DFT results

wurtzite silicon carbide, initially wurtzite / non-SCC DFTB (tight binding) / atomic volume: 10.6 Å³ per atom [measured: volume = 10.34 Å³/atom (diffraction)]
VTaSc₂O₈ (space group I-4), (001) biaxial strain, ε = +1.5% / PBEsol / atomic volume: 10.7 Å³ per atom
SnSeTe (space group P3m1) / PBE+D3(BJ) / enthalpy of formation: -0.21 eV per atom
Ga₂Sc₃YN₆ (space group P3m1) / PBEsol / atomic volume: 11.1 Å³ per atom